Calculated properties

LiAg3Ru2O6 [C2/m] by r²SCAN => lattice parameter a 5.172 Å, lattice parameter b 8.960 Å, c-axis length 6.569 Å, crystallographic density D_x 7.104 g/cc, average nearest-neighbor distance 2.030 Å, angle between the a and c axes of the conventional cell 105.1 °; vs observed: a = 5.225, b = 9.046, c = 6.51 Å (300 K, X-ray powder diffraction, on the paper's own axes)
BiRhBr6 (bismuth rhodium bromide) [C2], nanosheet, number of layers: 2 by HSE06+D3 => ionization potential 7.14 eV
L12-ordered CoPt3, Rh_Co center, 1-in-8 replacement by GGA-PBEsol => average DOS within approximately ±0.4 eV of the Fermi level 1.334 states/eV per atom, degree of spin polarisation around E_F -38.02 %, maximum spin magnetic moment on a single atom 2.005 μB
intermetallic CaNiAl [Pbcm], (0 1 0) facet, t_film = 3.7 Å by vdW-DF2 => average DOS within approximately ±0.2 eV of the Fermi level 0.730 states/eV per atom
anticotunnite Mg2Si, Sn_Mg center (12-fold site), 1-in-16 replacement by r2SCAN+SOC => average DOS within approximately ±0.4 eV of the Fermi level 0.197 states/eV per atom
In4AlP2Sb3 [Cm], (010) surface, 6.5 Å film by GGA-PBEsol => ionization potential 4.91 eV
Heusler ZrNi2Ga [Fm-3m], (1 1 0) facet, t_film = 6.4 Å by LDA (VWN) (remark: doubtful) => average DOS within approximately ±0.2 eV of the Fermi level 0.550 states/eV per atom
intermetallic MgRh2 [P6_3/mmc] by GGA-PBEsol => second-order elastic constant C33 287.3 GPa, second-order elastic constant C44 35.01 GPa, polycrystalline Poisson's ratio ν (Hill average) 0.346, isotropic aggregate V_P 5.532 km s⁻¹, transverse acoustic velocity v_T in polycrystalline form 2.685 km s⁻¹, Debye temperature from elastic wave velocities 360.1 K
Fe3O4 (iron oxide) [I4_1/amd], P_O center, 1-in-16 replacement by HSE (remark: doubtful: it includes the strain energy of another functional's geometry) => substitution energy 6.01 eV
YSc3Zn8 [P3m1], neutral Sc vacancy (next to 1 Sc, 3 Y and 12 Zn), 36-atom cell by HSE => average DOS within approximately ±0.4 eV of the Fermi level 0.507 states/eV per atom
In2BiSe4 (indium bismuth selenide) [Imma] by WC => average DOS within approximately ±0.4 eV of the Fermi level 0.251 states/eV per atom
Sr2RhAuN [P4/mmm] by PET-OMat-S (machine-learned potential) => K_0 66 GPa
intermetallic LaPtAuAl2 [P4/nmm], (1 0 0) facet, t_film = 6.6 Å by r2SCAN+SOC => work function φ 3.81 eV
Pd3AuZn [C2/c], (001) surface, 9.0 Å film by BLYP => average DOS within approximately ±0.2 eV of the Fermi level 0.430 states/eV per atom
TiCrC (titanium chromium carbide) [R3m], (11-20) facet, t_film = 7.4 Å by r²SCAN => average nearest-neighbor distance 1.956 Å, slab thickness between the outermost nuclei 6.115 Å, shortest nearest-neighbor distance 1.857 Å
Ca6Mg2N [Fm-3m] by GGA-PBEsol => polycrystalline Poisson's ratio ν (Hill average) 0.292, isotropic aggregate V_P 4.982 km s⁻¹, transverse acoustic velocity v_T in polycrystalline form 2.698 km s⁻¹, Debye temperature from elastic wave velocities 290.1 K